Computed values

monoclinic Al3 As1 Sb2 (space group Cm, monoclinic) by GGA-PBEsol → m$_{e}$* 0.10 m_e
Pb5SiC2 (space group P3m1), -0.75% biaxial strain in the (0001) plane by r²SCAN → N(E) within ~0.2 eV of E$_{F}$ 0.488 states/eV per atom, strain energy 1.007 meV atom⁻¹, mean biaxial stress (tension positive) -1.033 GPa
orthorhombic In1 O4 Sc3 Se2 (space group Amm2, orthorhombic) by MACE-MPA-0 (machine-learned potential) → frequency of the lowest Γ-point optical mode (negative values denote imaginary frequencies) -50.63 cm-1
hexagonal NiTe, -1.5% equibiaxial strain in (0001), other strain components zero by LDA → frequency of the lowest Γ-point optical mode (negative values denote imaginary frequencies) 119.1 cm-1
NbTaTi6Si8 (space group Pmm2) by r²SCAN → ΔE$_{f}$ -0.5 eV atom⁻¹
R-phase BiFeO$_{3}$ by GGA-PBE (remark: not the ground state) → N(E) within ~0.2 eV of E$_{F}$ 0.603 states/eV per atom, spin polarization ratio near the Fermi energy -55.95 %, largest atomic spin magnetic moment 3.055 Bohr magnetons; vs measured: ordered moment = 4.11 μB (rhombohedrally distorted perovskite, single crystal, for Fe)
tetragonal Al1 H4 Rb1 (space group I$\bar{4}$m2, tetragonal) by PET-OMAD-S (machine-learned potential) → ΔE$_{f}$ -0.2 eV atom⁻¹
α-Sn (space group Fd-3m) by PBE+D3(BJ) → D(E$_{F}$) 0.061 states/eV per atom
monoclinic ordered WSe$_{0.25}$S$_{1.75}$ (space group Cm, monoclinic) by r²SCAN+D3(BJ) → calculated minimum vertical band gap 1.681 eV
tetragonal Cl2 Cu4 O1 (space group I4/mmm, tetragonal), pressurized to 6 GPa by GGA-PBEsol → dilatation ΔV/V -6.741 %
rhombohedral As1 F6 Rb1 (space group R$\bar{3}$, rhombohedral) by GGA-PBE (remark: doubtful) → cell length c 15.56 Å
trigonal Pt1 Se8 Sn1 V2 (space group P3m1, trigonal) by rev-vdW-DF2 → atomic volume 22 A^3/atom